DFT results

MnGaGe (space group P4/nmm)
functional: TASK
density of states within about 0.4 eV of the Fermi level: 0.373 states/eV per atom
spin polarisation near the Fermi level: -23.89 %
largest spin moment on one atom: 3.273 μB
experiment: ordered moment = 1.66 μB (Cu2Sb type, for Mn, M(I) site)

B11 TiAg, Ta_Ti center, 1 in 16
functional: HSE06 hybrid DFT
density of states within about 0.4 eV of the Fermi level: 0.370 states/eV per atom

BaIrGa₂ (space group P6₃/mmc), Irᵢ (q = 0) center, 32-atom cell
functional: HSE06 hybrid DFT
density of states within about 0.4 eV of the Fermi level: 0.432 states/eV per atom

Pt₆SiGe (space group Cm)
functional: r2SCAN meta-GGA
density of states within about 0.4 eV of the Fermi level: 0.324 states/eV per atom
energy of mixing from Pt3Si and Pt3Ge in the C2/m structure: 3.409 meV/atom

NbAu₂ (space group P6/mmm)
functional: HSE03
density of states within about 0.4 eV of the Fermi level: 0.277 states/eV per atom

LaRu2Ga2B (space group P4/mmm), neutral Ga vacancy, 24-atom cell
functional: GGA-PBEsol
density of states within about 0.4 eV of the Fermi level: 0.469 states/eV per atom

ScRhCu4 (space group F-43m)
functional: r²SCAN+rVV10
density of states within about 0.4 eV of the Fermi level: 0.598 states/eV per atom

Sc₅CSe₄ (space group I4/m), Cᵢ (q = 0) center, 30-atom cell
functional: GGA-PBEsol
density of states within about 0.4 eV of the Fermi level: 0.408 states/eV per atom

Ba2AgZn3In4 (space group P-4m2), neutral H interstitial, 30-atom cell
functional: GGA-PBEsol
density of states within about 0.4 eV of the Fermi level: 0.487 states/eV per atom

Ba₃ScTi₂O₉ (space group P-3m1)
functional: GGA-PBEsol
density of states within about 0.4 eV of the Fermi level: 0.554 states/eV per atom
largest spin moment on one atom: 0.083 μB

TiSn₃S₇Te (space group P3m1), As_S center (site 2 of 7), 1 in 21
functional: GGA-PBEsol
density of states within about 0.4 eV of the Fermi level: 0.349 states/eV per atom

Sr₄CaB₃N₆ (space group Im-3m), P_N center, 1 in 12
functional: r2SCAN meta-GGA
density of states within about 0.4 eV of the Fermi level: 0.288 states/eV per atom

LaVO3 (space group Pnma), Br substituting for O (5-fold site), 1 in 24
functional: r2SCAN meta-GGA
remark: not the ground state
density of states within about 0.4 eV of the Fermi level: 0.258 states/eV per atom
spin polarisation near the Fermi level: 99.94 %
net spin moment of the cell: 17 μB
largest spin moment on one atom: 1.821 μB

Co (space group Fm-3m)
functional: PBEsol+SOC
density of states within about 0.4 eV of the Fermi level: 1.149 states/eV per atom
largest spin moment on one atom: 1.660 μB
largest orbital moment on one atom, in size: 0.076 μB
experiment: Co (cubic close-packed (fcc), nanocrystalline, Fm-3m): ordered moment = 1.8 μB (film, 21.6 nm, for Co, 300 K, SQUID magnetometry)

Ba₂LaHfO₆ (space group C2/m)
functional: AM05
density of states within about 0.4 eV of the Fermi level: 0.922 states/eV per atom

Sc₈MnFeCu₆ (space group Fmmm)
functional: GGA-PBEsol
density of states within about 0.4 eV of the Fermi level: 0.919 states/eV per atom
spin polarisation near the Fermi level: -9.80 %
largest spin moment on one atom: 0.453 μB
energy of mixing from Sc4FeCu3 and Sc4MnCu3 in the Pmmm structure: 1.803 meV/atom

MgCuSb (space group Pnma)
functional: r2SCAN meta-GGA
density of states within about 0.4 eV of the Fermi level: 0.112 states/eV per atom

Hf₂TiS₂Se₄ (space group P-3m1)
functional: r2SCAN meta-GGA
density of states within about 0.4 eV of the Fermi level: 0.212 states/eV per atom

Sc3Ru2Cu (space group P4/mmm)
functional: DFT-LDA
density of states within about 0.4 eV of the Fermi level: 0.558 states/eV per atom

Hf₃Si₂ (space group P4/mbm)
functional: r²SCAN+D3(BJ)
density of states within about 0.4 eV of the Fermi level: 0.612 states/eV per atom

Ti₂VCN₂ (space group I4mm), B_C center, 1 in 5
functional: MGGAC
density of states within about 0.4 eV of the Fermi level: 0.460 states/eV per atom

TiV2C2 (space group Immm)
functional: DFT-LDA
density of states within about 0.4 eV of the Fermi level: 0.430 states/eV per atom

AgGeSiP₃ (space group Cm)
functional: MS0
density of states within about 0.4 eV of the Fermi level: 0.081 states/eV per atom

CuSn2S4 (space group I41/amd), Cd substituting for Cu, 1 in 4
functional: OFR2
density of states within about 0.4 eV of the Fermi level: 0.421 states/eV per atom